Task: estimate the PBE0 result for monoclinic MnPS₃ (space group #12) (ε = +2.25% along [010], all other strain components zero) (remark: doubtful: the result may have an error that comes from the set-up or the analysis).
Answer: highest spin moment of any atom 4.437 μ_B
In the lab, unstrained MnPS3 (monoclinic layered, antiferromagnetic, C2/m) shows an ordered moment of 4.43 μB (for Mn, neutron powder diffraction).

Q: What does DFT-r2SCAN give for orthorhombic AgFeVO₄ (space group #74)?
A: The highest spin moment of any atom is 3.650 μ_B.

Q: What does DFT-PBEsol give for orthorhombic HfNbTi₂O₈ (space group #35)?
A: The highest spin moment of any atom is 0.278 μ_B.

Q: What does DFT-PBE give for orthorhombic Sc₃Mn₂Pd₄Pb₆ (space group #71)?
A: The highest spin moment of any atom is 3.950 μ_B.